Q: What does DFT (PBEsol) give for NiPt (P2/m) (+2% uniaxial strain along [001])?
A: The average DOS within approximately ±0.4 eV of the Fermi level is 1.483 states/eV per atom, the spin polarization around the Fermi energy is -41.71 %, the largest atomic spin magnetic moment is 0.757 Bohr magnetons, the E<sub>strained</sub> − E<sub>unstrained</sub> is 3.869 meV atom⁻¹ and the applied uniaxial stress (σ > 0 for tension) is 4.788 GPa.
In experiments on unstrained Ni0.5Pt0.5 (alloy, Fm-3m), the ordered moment is 0.28 μB (for Ni, magnetic diffuse neutron scattering).

Task: estimate the DFT-LDA result for TiNbZn<sub>4</sub> (F-43m) (-4.5% biaxial strain in the (001) plane).
Answer: average DOS within approximately ±0.2 eV of the Fermi level 0.998 states/eV per atom

Q: What does MACE-MPA-0 (machine-learned potential) give for Co<sub>4</sub>Ga<sub>3</sub>Pb (R-3m) (remark: without LO-TO splitting)?
A: The top zone-centre optical mode is 221 cm-1.

Q: What does rev-vdW-DF2 give for ScHSSe (Cmc2<sub>1</sub>) (+3% biaxial strain in the (010) plane, other dimensions held) (remark: doubtful)?
A: The orientationally averaged effective hole mass (harmonic average) is 0.539 m_e.

Q: What does DFT-LDA give for ordered Ba<sub>0.5</sub>Sr<sub>0.5</sub>Cl<sub>2</sub> (P4/mmm) (+2.4% biaxial strain in the (110) plane, other dimensions held)?
A: The calculated bandgap energy is 5.1 eV.

Task: estimate the HSE06 hybrid DFT result for Hf4Pt4AlInSb2 (I-4).
Answer: a-axis length 6.274 Å, lattice constant c 12.59 Å, crystallographic density D<sub>x</sub> 12.60 g/cm³ and mean nearest-neighbour distance 2.687 Å

Task: estimate the DFT (PBEsol) result for Mn<sub>2</sub>FeIr<sub>2</sub>CoGa<sub>2</sub> (P-4m2).
Answer: cell volume per atom 12 Å^3/atom

Task: estimate the PET-OMat-S (machine-learned potential) result for Co<sub>2</sub>AuSn (P4/mmm).
Answer: cell volume per atom 15 Å^3/atom

Q: What does r2SCAN+D3(BJ) give for C22H18N4O6S2 (P21/c) (+1.5% uniaxial strain along [100], other dimensions held)?
A: The calculated lowest direct bandgap is 1.585 eV.

Task: estimate the r2SCAN+D3(BJ) result for TiPt<sub>2</sub>S<sub>5</sub>Se (Cm) (+0.75% uniaxial strain along [100]).
Answer: cell volume per atom 19 Å^3/atom

Q: What does r2SCAN meta-GGA give for ordered InP<sub>0.6</sub>Sb<sub>0.4</sub> (Imm2)?
A: The cell volume per atom is 29 Å^3/atom.

Q: What does DFT (PBEsol) give for Pb<sub>3</sub>ZnSe<sub>3</sub>Te (Pmm2)?
A: The crystallographic density D<sub>x</sub> is 6.162 g/cm³, the mean nearest-neighbour distance is 2.774 Å, the a-axis length is 4.275 Å, the unit cell dimension b is 4.830 Å, the lattice constant c is 13.72 Å and the mean Pb-site bond distance (CN = 4) is 2.951 Å.

Task: estimate the HSE06 hybrid DFT result for ordered Mg<sub>0.5</sub>Cd<sub>1.5</sub>TaPd<sub>9</sub> (I4mm).
Answer: average DOS within approximately ±0.4 eV of the Fermi level 0.398 states/eV per atom

Task: estimate the DFT (PBEsol) result for Zr<sub>3</sub>Sn (P6<sub>3</sub>/mmc).
Answer: cell volume per atom 22 Å^3/atom
Experimentally, Zr3Sn (Pm-3n) has a volume of 22.31 Å³/atom (diffraction).

Q: What does DFT-LDA give for SrScAgTe3 (C2/m) (remark: doubtful: it includes the strain energy of another functional's geometry)?
A: The structural energy difference relative to the P21/m form is 62.47 meV atom⁻¹.

Task: estimate the r2SCAN meta-GGA result for Ga<sub>3</sub>PAsSb (P3m1) (+2% uniaxial strain along [0001]).
Answer: cell volume per atom 24 Å^3/atom